- InGa4As4P (Imm2, orthorhombic): DFT (r2SCAN) mean electron effective mass 0.06 m_e
- Cu2Te (C2/m, monoclinic): PBEsol+D3(BJ) theoretical band gap 0.00 eV; vs experimental value: Cu2Te (phase not stated): optical gap = 1.04 eV (approximate, optical)
- Ga5P3Se3 (Pmm2, orthorhombic): DFT (PBEsol) lowest optical phonon at the zone centre (negative if imaginary) 41.11 cm⁻¹
- CrTiSi3C5 (P3m1): PET-OMat-S (machine-learned potential) formation energy 0.01 eV/atom
- Y4Hg3Zn (P4/mmm), at 8 GPa: hybrid DFT (HSE06) lowest optical phonon at the zone centre (negative if imaginary) 51.30 cm⁻¹
- In3Al3N2As4 (P3m1): MACE-MPA-0 (machine-learned potential) shear modulus (Hill average) 28.14 GPa, Young's modulus (Hill average) 75.14 GPa, elastic constant C11 116.7 GPa, elastic constant C12 54.89 GPa, elastic constant C13 50.68 GPa, elastic constant C33 137.9 GPa
- TiAg (Pmma, orthorhombic), (010) biaxial strain, ε = -2.4%: DFT (PBEsol) lowest optical phonon at the zone centre (negative if imaginary) 96.87 cm⁻¹
- Mg2CuPt3Zn6 (Imm2): r2SCAN+SOC volume 15.8 Å³/atom
- V2O5 (Pmmn, orthorhombic), using the Ta2O5 cell parameters: hybrid DFT (HSE06) theoretical smallest direct gap 2.470 eV; vs experimental value: unstrained V2O5 (Pmmn): smallest direct gap = 2.3 eV (powder, diffuse reflectance)
- CsKAgSb (P21/m), -1.2% biaxial strain in the (001) plane: MACE-MPA-0 (machine-learned potential) energy relative to the unstrained cell 0.673 meV/atom, mean in-plane stress, positive in tension -0.218 GPa
- LiCdCl3 (Pm-3m): WC volume 26.6 Å³/atom
- TaFeNiGa (I-4m2): hybrid DFT (HSE06) density of states within about 0.4 eV of the Fermi level 0.217 states/eV per atom, spin polarisation near the Fermi level 28.05 %, largest spin moment on one atom 1.798 μB
- Cd2Zn2Se3Te (Pm), +6.75% shear strain between [001] and [010]: PET-OMAD-S (machine-learned potential) energy relative to the unstrained cell 6.477 meV/atom, shear stress 1.164 GPa
- MgTiPtPd (F-43m, cubic): DFT (PBEsol) density of states within about 0.2 eV of the Fermi level 0.791 states/eV per atom, mean Fermi velocity 3.619 10⁵ m/s, shear modulus (Hill average) 35.45 GPa, Young's modulus (Hill average) 98.95 GPa, elastic constant C11 171.8 GPa, elastic constant C12 151.4 GPa
- SrAg2Te2 (I4/mmm, tetragonal): DFT (LDA) formation energy -0.66 eV/atom
- PbSi3CGe3 (Amm2, orthorhombic), (010) biaxial strain, ε = +0.75%: v2-sregTM density of states within about 0.2 eV of the Fermi level 0.258 states/eV per atom